Calculated properties

crystal	space group	system	observed	functional	remark	result
Zn5S3Te2	R3m	-2% uniaxial strain along [11-20]	-	Stillinger-Weber (force field)	-	energy relative to the unstrained structure 3.886 meV/atom; tension-positive uniaxial stress -2.692 GPa
Sc2SeTe2	R-3m	-	-	rev-vdW-DF2	doubtful	DOS within ~0.2 eV of EF 0.080 states/eV per atom
theta-dinickel silicide	-	at 10 GPa	-	r2SCAN	-	DOS within ~0.2 eV of EF 0.528 states/eV per atom
CuPt-ordered InP₀.₅As₀.₅	R3m	+2% equibiaxial strain in (0001), other strain components zero	-	PBE	without LO-TO splitting	highest Γ-point phonon frequency 277 1/cm
PbSe	-	sheet	-	PBEsol	-	ionisation energy 4.40 eV
ZrTi3Si4	Cc	+1.5% biaxial strain in the (001) plane, other dimensions held	-	PBE	-	mean NN distance 2.525 angstrom; shortest Ti–X distance (X in the first shell) 2.607 angstrom; maximum first-shell bond length around titanium 2.890 angstrom
ordered Sn₀.₁₂₅Ge₀.₆₂₅Si₀.₂₅	P3m1	[0001] axis strained uniaxially by -1.5%	-	r2SCAN	-	DOS within ~0.2 eV of EF 0.053 states/eV per atom; energy relative to the unstrained structure 2.777 meV/atom; tension-positive uniaxial stress -2.432 GPa
Ni₂Cu₃Rh₃	R3̄m	-	-	PBE	-	formation energy per atom 0.19 eV per atom
Al₂InScO₆	P3̄m1	[112̄0] axis strained uniaxially by +2%	-	PBEsol	-	energy relative to the unstrained structure 2.661 meV/atom; tension-positive uniaxial stress 4.103 GPa
B20 CoSi	P213	-3% uniaxial strain along [110]	unstrained CoSi (FeSi type, P213): density = 6.592 g/cm³ (X-ray)	PBEsol	-	crystallographic density Dx 6.951 g cm⁻³; mean NN distance 2.274 angstrom; shortest Si–X distance (X in the first shell) 2.264 angstrom; maximum first-shell bond length around silicon 2.733 angstrom
In5Sc3N8	Cmm2	+0.75% biaxial strain in the (010) plane	-	CHGNet 0.3.0+D3(BJ) (machine-learned potential)	-	energy relative to the unstrained structure 0.634 meV/atom; mean in-plane stress σ∥ (positive = tensile) 0.894 GPa
Cs2PbSnBr6	Fm-3m	-0.8% uniaxial strain along [001]	-	LDA	-	theoretical minimum vertical band gap 0.522 eV
NiRuPd₂Ge₂	P6̄m2	-	-	SevenNet-l3i5 (machine-learned potential)	-	formation energy per atom -0.25 eV per atom
CuAu-ordered In₀.₅Ga₀.₅Sb	-	-	-	PBEsol	-	atomic volume 31.4 Å³/atom
ordered Sn₀.₆Ge₀.₄	R3̄m	at the lattice parameters of Pb₃Ge₂	-	rVV10	-	DOS within ~0.2 eV of EF 0.559 states/eV per atom
lead(II) titanate	P4mm	biaxial ε∥ = +2.4%, (001) plane	unstrained PbTiO3 (P4mm): volume = 12.63 Å³/atom (diffraction)	vdW-DF-C09	-	atomic volume 12.5 Å³/atom